DFT results

Hg₄ZnTeS₄ (No. 119); r2SCAN+rVV10; {001} Wulff area fraction 29.5 %
chalcopyrite BeGeP₂, (102) face; r²SCAN; specific surface energy 1.2 J/m^2
AgBiBr4 (P2/c), ion: Br, by: vacancy, directions: 1; a search for hops corrected in HSE06 (with a learned potential, which alone relaxed some or all structures); Br vacancy migration barrier along the lowest-energy path (HSE06) 0.363 eV
ZnBeTe2 (I-42d); HSE; calculated smallest direct gap 2.86 eV
Fe5Ga2Si (I4/mmm), (100) surface; r²SCAN; specific surface energy 1.7 J/m^2
Cu₃AlS₄ (No. 121); r²SCAN; bulk modulus 89 GPa
La₃Cu₄Sn₄ (No. 71), (011) face; r²SCAN; specific surface energy 0.9 J/m^2
La₃Rh₇Pd₂ (No. 166); r²SCAN; elongation of the Wulff shape 1; particle flatness (Wulff model) 1.03; Wulff area ratio A_{hkl}/A_total for the dominant form 23 %; Wulff-averaged surface energy 1.638 J/m^2; energy of formation for a particle 5 nanometres in size -0.370 eV per atom; sphericity of the Wulff shape 0.98
SmCoGa₄ (No. 63); r²SCAN; ρ_calc 7.88 g cm⁻³; energy relative to competing phases 14 meV per atom; density of states at the Fermi level 0.33 per eV per atom
alpha-BaCu₂S₂; HSE; calculated smallest direct gap 2.03 eV [experimental value: band gap 2.3 eV (α)]
LaFeGeH (No. 129); r²SCAN; ρ_calc 6.52 g cm⁻³; energy relative to competing phases 59 meV per atom; atomisation energy per atom 4.31 eV per atom; density of states at the Fermi level 0.08 per eV per atom
Ga₃₂Al₁₅O₆₉(BO₃) (No. 143); r²SCAN; enthalpy of formation -2.4 eV per atom
PbCu₂SiS₄ (No. 154); DD-r2SCANH with spin-orbit coupling; Eg^dir − Eg (DD-r2SCANH) 0.20 eV
Ba3(BO3)As (P63/mmc); HSEsol; calculated smallest direct gap 2.38 eV; ρ_calc 5.09 g cm⁻³; energy relative to competing phases -38 meV per atom
ZnHfB₄C₁₆N₁₆ (No. 164); r2SCAN+rVV10 (remark: the magnetic order is undecided); largest atomic magnetic moment 0.30 μ_B; Js 0.04 T; modulus of the electron spin polarization P(EF) 74 %
thulium stannate (No. 227); r²SCAN; cell volume per atom 12 A^3/atom
BaSrTa2O6 (Fm-3m), face: (1 0 0); r²SCAN; surface energy γ of the (100) face with its energetically favored termination 0.36 J/m^2; work function Φ of the (100) surface (lowest-energy termination) 1.63 eV
SrMgO₂ (No. 152); r²SCAN; elastic shear modulus 42 GPa; modulus of elasticity in tension 110 GPa
barium trisulfide (No. 113); r2SCAN+rVV10; cell volume per atom 25 A^3/atom [experimental value: BaS3 (P21212): volume 24.16 Å³/atom (diffraction)]
HfTi3N4 (Cmmm); r²SCAN; elastic shear modulus 190 GPa; modulus of elasticity in tension 467 GPa
ScWB₃ (No. 63), (131) face; r²SCAN; adsorption energy of intact CO₂ (r²SCAN) -2.33 eV
pyrite-type lead(IV) oxide; vdW-DF-cx; ρ_calc 10.11 g cm⁻³; energy relative to competing phases 19 meV per atom; density of states at the Fermi level 0.07 per eV per atom [experimental value: PbO2 (P42/mnm): density 9.4 g/cm³ (298 K)]
RaNb₂O₆ (No. 14); r²SCAN; elastic shear modulus 49 GPa; modulus of elasticity in tension 128 GPa
Bi2MgMnO6 (R3); r²SCAN; cell volume per atom 12 A^3/atom